{"compound": "ZrPtP₂Cl₂", "space_group": "No. 6", "method": "PBE+D3(BJ)", "enthalpy of formation [eV per atom]": -0.88}
{"compound": "MgZnO2", "space_group": "P3m1", "system": "-0.5% biaxial strain in the (0001) plane", "method": "GGA-PBE", "electron effective mass [mₑ]": 0.26}
{"compound": "Y₂Sc₂AlInSb₆", "space_group": "No. 10", "method": "MACE-MPA-0 (machine-learned potential)", "enthalpy of formation [eV per atom]": -0.57}
{"compound": "In2GaAlN4", "space_group": "P3m1", "system": "-0.5% biaxial strain in the (0001) plane", "method": "GGA-PBEsol", "electron effective mass [mₑ]": 0.09}
{"compound": "InBiNi₂O₆", "space_group": "No. 146", "method": "CHGNet 0.3.0 (machine-learned potential)", "Voigt–Reuss–Hill shear modulus [GPa]": 36.44, "Hill Young's modulus EH [GPa]": 96.44, "elastic stiffness constant C11 [GPa]": 161.1, "elastic stiffness constant C12 [GPa]": 90.20, "elastic stiffness constant C13 [GPa]": 66.00, "elastic stiffness constant C33 [GPa]": 96.22}
{"compound": "YAlN2", "space_group": "R3m", "method": "GGA-PBE", "remark": "without LO-TO splitting", "highest Γ-point phonon frequency [1/cm]": 691}
{"compound": "β-gallium sesquioxide", "space_group": "No. 12", "system": "uniaxially strained by +1% along [010]", "method": "HSE06@PBE", "theoretical energy band gap [eV]": 3.61, "experimental value": "unstrained Ga2O3 (β, C2/m): band gap = 4.85 eV"}
{"compound": "γ-CuBr", "space_group": "F-43m", "system": "+1.6% uniaxial strain along [110]", "method": "BLYP", "remark": "without LO-TO splitting", "highest Γ-point phonon frequency [1/cm]": 106, "experimental value": "unstrained CuBr (F-43m): highest zone-centre phonon = 135 cm⁻¹ (77 K, inelastic neutron scattering)"}
{"compound": "GeBiSbTe₄", "system": "nanosheet", "method": "HSE", "remark": "doubtful", "IP [eV]": 4.77}
{"compound": "Ru₃IrO₈", "space_group": "No. 10", "method": "MACE-MPA-0 (machine-learned potential)", "enthalpy of formation [eV per atom]": -1.12}
{"compound": "Mg₃ZnO₄", "space_group": "No. 44", "method": "GGA-PBEsol", "hole effective mass (harmonic mean over directions) [mₑ]": 1.874}
{"compound": "PbCd₅SeTe₅", "space_group": "No. 156", "method": "GGA-PBE", "hole effective mass (harmonic mean over directions) [mₑ]": 0.320}
{"compound": "L10 PdZn", "system": "uniaxially strained by -1.6% along [001]", "method": "rVV10", "lowest Γ-point phonon frequency excluding acoustic modes (imaginary reported as negative) [1/cm]": 166.1}
{"compound": "TiSn₃Se₈", "space_group": "No. 164", "system": "uniaxially strained by +1% along [11̄00]", "method": "PBE+D3(BJ)", "a [Å]": 3.793, "lattice parameter c [Å]": 23.75, "mass per unit volume [g/cm3]": 5.848, "average nearest-neighbor distance [Å]": 2.685, "shortest Ti–neighbor distance in the first coordination shell [Å]": 2.605, "distance from Ti to its farthest first-shell neighbor [Å]": 2.616}
{"compound": "magnesium cobaltite (MgCo₂O₄)", "space_group": "No. 59", "method": "r²SCAN", "electron effective mass [mₑ]": 1.15}
{"compound": "WMoS₄", "space_group": "No. 187", "system": "under biaxial strain of -2.4% in the (0001) plane", "method": "PBEsol+SOC", "electron effective mass [mₑ]": 0.45}
{"compound": "Cs2MnS2", "space_group": "Ibam", "method": "LDA", "enthalpy of formation [eV per atom]": -0.95}
{"compound": "In₂AlN₃", "space_group": "No. 156", "system": "under biaxial strain of +1% in the (101̄0) plane", "method": "GGA-PBEsol", "volume per atom [Å3/atom]": 13.9}
{"compound": "Zn6S3Se2Te", "space_group": "P4/mmm", "method": "SevenNet-l3i5 (machine-learned potential)", "lowest Γ-point phonon frequency excluding acoustic modes (imaginary reported as negative) [1/cm]": -115.3}
{"compound": "HfTa₂Nb₂C₅", "space_group": "No. 2", "system": "ordered C2/m structure", "method": "PET-OMAD-S (machine-learned potential)", "energy relative to the Cm ordering [meV per atom]": -0.227}
{"compound": "Sr₃HfSn₂O₉", "space_group": "No. 123", "method": "SevenNet-0 (machine-learned potential)", "Voigt–Reuss–Hill shear modulus [GPa]": 84.46, "Hill Young's modulus EH [GPa]": 212.7, "elastic stiffness constant C11 [GPa]": 284.9, "elastic stiffness constant C12 [GPa]": 74.96, "elastic stiffness constant C13 [GPa]": 79.57, "elastic stiffness constant C33 [GPa]": 284.8}
{"compound": "Ge3C5", "space_group": "P-43m", "method": "GFN1-xTB (tight binding)", "elastic stiffness constant C44 [GPa]": 165.0}
{"compound": "NbTaV2Si4", "space_group": "Pmmm", "system": "at 8 GPa", "method": "GGA-PBEsol", "a [Å]": 3.308, "b lattice parameter [Å]": 4.343, "lattice parameter c [Å]": 7.526, "mass per unit volume [g/cm3]": 7.496, "average nearest-neighbor distance [Å]": 2.482, "shortest V–neighbor distance in the first coordination shell [Å]": 2.457}
{"compound": "wurtzite indium monophosphide", "space_group": "No. 186", "method": "GGA-PBEsol", "incompressibility [GPa]": 67, "experimental value": "InP (zincblende, F-43m): bulk modulus = 72 GPa"}